Computed values

[RPBE] cubic Al20V2La in Fd-3m: compressional wave velocity v_p = 7.04 km/s, transverse speed of sound = 4.19 km/s, Debye temperature θ_D = 534 K; vs experimental value: Debye temperature = 510 K (calorimetric, approximate value, specific heat)
[r2SCAN+rVV10] rock-salt EuTe: compressional wave velocity v_p = 3.30 km/s, transverse speed of sound = 1.99 km/s, Debye temperature θ_D = 195 K; vs experimental value: Debye temperature = 140 K (calorimetric, specific heat)
[optB86b-vdW] wurtzite BeO in P6_3mc: compressional wave velocity v_p = 11.9 km/s, transverse speed of sound = 7.24 km/s, Debye temperature θ_D = 1246 K; vs experimental value: longitudinal speed of sound = 11.5 km/s (ceramic, Thermalox grade, sample density 2.84 g/cm3), transverse speed of sound = 7.279 km/s (wurtzite, 298 K, Hill average of single-crystal elastic constants, ultrasonic pulse), Debye temperature = 1173 K (approximate)
[LAK] rhombohedral PtTe in R-3m: compressional wave velocity v_p = 2.56 km/s, transverse speed of sound = 1.34 km/s, Debye temperature θ_D = 143 K
[r²SCAN] cubic Sr in Fm-3m: compressional wave velocity v_p = 2.62 km/s, transverse speed of sound = 1.32 km/s, Debye temperature θ_D = 112 K; vs experimental value: longitudinal speed of sound = 2.7 km/s, transverse speed of sound = 1520 m/s, Debye temperature = 147 K (low temperature)
[optB86b-vdW] cubic Mg2Ge: compressional wave velocity v_p = 5.99 km/s, transverse speed of sound = 3.78 km/s, Debye temperature θ_D = 445 K; vs experimental value: Debye temperature = 488 K (calorimetric, specific heat)
[optB88-vdW] chalcopyrite GaCuSe2: compressional wave velocity v_p = 4.27 km/s, transverse speed of sound = 2.26 km/s, Debye temperature θ_D = 263 K; vs experimental value: Debye temperature = 275 K (chalcopyrite)
[MS2] tetragonal Pb2Pd in I4/mcm: compressional wave velocity v_p = 3.01 km/s, transverse speed of sound = 1.37 km/s, Debye temperature θ_D = 161 K; vs experimental value: Debye temperature = 152 K (calorimetric, low-temperature specific heat)
[r²SCAN] Ag in Fm-3m: compressional wave velocity v_p = 3.71 km/s, transverse speed of sound = 1.68 km/s, Debye temperature θ_D = 215 K; vs experimental value: longitudinal speed of sound = 3.7 km/s, transverse speed of sound = 1590 m/s (from measured elastic properties), Debye temperature = 215 K (fcc)
[vdW-DF2] chalcopyrite CuInS2 in I-42d: compressional wave velocity v_p = 4.36 km/s, transverse speed of sound = 2.28 km/s, Debye temperature θ_D = 260 K; vs experimental value: Debye temperature = 273 K (chalcopyrite, low-temperature limit, T to 0 K)
[r2SCAN+rVV10] A15 AuNb3: compressional wave velocity v_p = 5.03 km/s, transverse speed of sound = 2.49 km/s, Debye temperature θ_D = 312 K; vs experimental value: Debye temperature = 280 K (A15, calorimetric)
[AM05] half-Heusler LuPtBi in F-43m: compressional wave velocity v_p = 3.48 km/s, transverse speed of sound = 1.84 km/s, Debye temperature θ_D = 213 K; vs experimental value: Debye temperature = 190 K (cubic half-Heusler, calorimetric, specific heat)